Q: What does DFT (PBE) give for cubic Laves phase LaRu2?
A: The volume is 19.1 Å³/atom.
Experiment gives LaRu2 (Fd-3m) a volume of 19.10 Å³/atom (diffraction).

Q: What does r2SCAN meta-GGA give for Al2BAs3 (space group I-4m2)?
A: The volume is 19.7 Å³/atom.

Task: estimate the DFT (PBE) result for tetragonal titanium hydride.
Answer: volume 7.2 Å³/atom
When it is measured, the volume is 7.25 Å³/atom (diffraction).

Q: What does LAK give for vacancy-ordered double perovskite cesium hexachloroplatinate?
A: The volume is 29.9 Å³/atom.
Measurements on it find a volume of 29.41 Å³/atom (diffraction).

Q: What does r2SCAN meta-GGA give for beryllium carbide (Be2C) (space group Fm-3m)?
A: The volume is 6.8 Å³/atom.
In experiments on it, the volume is 6.77 Å³/atom (diffraction).

Task: estimate the DFT-LDA result for cubic Laves phase SrPd2 (space group Fd-3m).
Answer: volume 19.0 Å³/atom
Measurements on SrPd2 (Fd-3m) find a volume of 19.77 Å³/atom (diffraction).

Task: estimate the DFT (PBE) result for rhodium dioxide (RhO2) (space group P42/mnm).
Answer: volume 10.6 Å³/atom

Q: What does DFT (PBEsol) give for wurtzite zinc sulfide ((0001) in-plane biaxial strain of +2.25%)?
A: The volume is 19.8 Å³/atom.
In experiments on unstrained ZnS (P63mc), the volume is 19.81 Å³/atom (diffraction).

Q: What does SevenNet-0 (machine-learned potential) give for blue gold (AuIn2) (uniaxially strained by -0.5% along [001])?
A: The volume is 24.9 Å³/atom.
In the lab, unstrained AuIn2 (Fm-3m) shows a volume of 22.91 Å³/atom (diffraction).

Task: estimate the DFT-LDA result for tin arsenide (SnAs) (space group I4mm).
Answer: volume 23.6 Å³/atom

Task: estimate the r2SCAN meta-GGA result for α-GeTe (space group R3m) (at 1 GPa).
Answer: volume 27.1 Å³/atom
Measurements on GeTe (Fm-3m) at ambient pressure find a volume of 26.81 Å³/atom (diffraction).

Q: What does DFT (PBE) give for TaMo2 (space group I4/mmm)?
A: The volume is 16.5 Å³/atom.

Q: What does Tersoff (force field) give for wurtzite zinc oxide (space group P63mc) ((0001) in-plane biaxial strain of -0.8%)?
A: The volume is 11.7 Å³/atom.
As measured, unstrained ZnO (P63mc) has a volume of 11.90 Å³/atom (293 K, diffraction).

Q: What does PET-OMAD-S (machine-learned potential) give for MgAgSn (space group F-43m)?
A: The volume is 22.3 Å³/atom.

Task: estimate the DFT (PBEsol) result for Be4Te3Se (space group P-43m).
Answer: volume 20.7 Å³/atom

Q: What does PET-OMAD-S (machine-learned potential) give for B2 RhIn?
A: The volume is 16.2 Å³/atom.
Experimentally, it has a volume of 16.32 Å³/atom (diffraction).

Q: What does DFT (PBEsol) give for cubic Laves phase ZrV2?
A: The volume is 15.9 Å³/atom.
Experiment gives it a volume of 17.15 Å³/atom (diffraction).

Q: What does DFT (PBEsol) give for α-aluminum fluoride (space group R-3c)?
A: The volume is 11.0 Å³/atom.
When AlF3 (R-3c) is measured, the volume is 10.92 Å³/atom (diffraction).

Q: What does DFT (PBEsol) give for NaCl-type lutetium nitride?
A: The volume is 13.1 Å³/atom.
In the lab, it shows a volume of 13.53 Å³/atom (diffraction).

Q: What does r2SCAN meta-GGA give for tantalum (Ta) (space group Im-3m) ((001) in-plane biaxial strain of -1%)?
A: The volume is 17.9 Å³/atom.
In the lab, unstrained Ta (Im-3m) shows a volume of 18.06 Å³/atom (diffraction).

Task: estimate the r2SCAN meta-GGA result for NbWCN (space group P3m1).
Answer: volume 10.7 Å³/atom

Task: estimate the DFT (PBE) result for NbP2 (space group P6/mmm).
Answer: volume 14.8 Å³/atom

Task: estimate the PET-MAD-S 1.6 (machine-learned potential) result for CaZn2As2 (space group P-3m1).
Answer: volume 20.8 Å³/atom
When CaZn2As2 (P-3m1) is measured, the volume is 21.03 Å³/atom (diffraction).

Q: What does SevenNet-l3i5 (machine-learned potential) give for TaGa3 (space group I4/mmm)?
A: The volume is 16.1 Å³/atom.
Experiment gives it a volume of 16.05 Å³/atom (diffraction).

Task: estimate the revPBE result for NbWC (space group P4/nmm).
Answer: volume 13.3 Å³/atom

Q: What does SevenNet-0 (machine-learned potential) give for tetragonal barium peroxide ((001) in-plane biaxial strain of -1.2%)?
A: The volume is 17.1 Å³/atom.
In experiments on unstrained BaO2 (I4/mmm), the volume is 16.52 Å³/atom (diffraction).

Q: What does PW91 give for D022 vanadium trialuminide ((001) in-plane biaxial strain of +1%)?
A: The volume is 15.1 Å³/atom.

Task: estimate the PET-MAD-S 1.6 (machine-learned potential) result for rock salt magnesium selenide (space group Fm-3m).
Answer: volume 20.5 Å³/atom

Task: estimate the PET-MAD-S 1.6 (machine-learned potential) result for NaCuSi (space group P63/mmc).
Answer: volume 20.5 Å³/atom

Q: What does DFT-LDA give for C (space group Fd-3m) (-2% biaxial strain in the (001) plane)?
A: The volume is 5.3 Å³/atom.
In experiments on unstrained C (Fd-3m), the volume is 5.67 Å³/atom (283 K, diffraction).

Q: What does PET-OMat-S (machine-learned potential) give for gamma-titanium aluminide (space group P4/mmm) (uniaxially strained by -1% along [110])?
A: The volume is 16.2 Å³/atom.

Task: estimate the BLYP result for BPSe4 (space group I-4).
Answer: volume 26.4 Å³/atom